DFT-PBEsol predicts that ordered Hf0.5Zr0.5N (P-6m2) has a cell volume per atom of 11.6 Å³/atom.
DFT-PBE gives ZrNbF6 (Fm-3m) (-0.5% equibiaxial strain in (111)) a cell volume per atom of 18.2 Å³/atom.
DFT (LDA) predicts that CaPbTe2 (P4/mmm) (+0.8% equibiaxial strain in (001)) has a cell volume per atom of 31.8 Å³/atom.
PBE+D3(BJ) predicts that MoReS2Se2 (P-6m2) (+1.6% equibiaxial strain in (0001)) has a cell volume per atom of 18.3 Å³/atom.
DFT-PBEsol predicts that SrPb3 (Pm-3m) (-2% equibiaxial strain in (001)) has a cell volume per atom of 29.5 Å³/atom. Experimentally, unstrained SrPb3 (P4/mmm) has a volume of 30.84 Å³/atom (diffraction).
MACE-MPA-0+D3(BJ) (machine-learned potential) gives ordered Hf0.5Zr0.5SnO4 (Cmm2) a cell volume per atom of 12.6 Å³/atom.
MS2 predicts that AuAg2Sn3 (Fmm2) has a cell volume per atom of 21.0 Å³/atom.
DFT-PBE predicts that Ca2SiN2Cl2 (C2/m) (at 2 GPa) has a cell volume per atom of 19.4 Å³/atom.
DFT-PBE gives L21 Ni2ZnGe (at 6 GPa) a cell volume per atom of 11.9 Å³/atom.
PET-MAD-S 1.6 (machine-learned potential) gives A15 Mo3Ga (Pm-3n) (+1% equibiaxial strain in (001)) a cell volume per atom of 15.4 Å³/atom. In the lab, unstrained Mo3Ga (Pm-3n) shows a volume of 15.06 Å³/atom (30 K, diffraction).
GFN1-xTB (tight binding) gives ordered Ga0.75Al0.25N (Pm) (uniaxial strain ε = -1.2% along [010]) a cell volume per atom of 12.7 Å³/atom.
GFN1-xTB (tight binding) predicts that ordered WS0.75Se1.25 (Cm) (-0.75% equibiaxial strain in (100)) has a cell volume per atom of 17.8 Å³/atom.
PET-OMat-S (machine-learned potential) gives HfSiC2 (P3m1) a cell volume per atom of 13.3 Å³/atom.
DFT-PBEsol predicts that Hf2TiVO8 (Cm) (-2% equibiaxial strain in (100)) has a cell volume per atom of 12.7 Å³/atom.
PET-OMat-S (machine-learned potential) predicts that ordered Nb0.5Ta0.5Si (P4/mmm) has a cell volume per atom of 17.2 Å³/atom.
r2SCAN+rVV10 gives orthorhombic PtSi a cell volume per atom of 15.0 Å³/atom. In experiments on it, the volume is 14.95 Å³/atom (diffraction).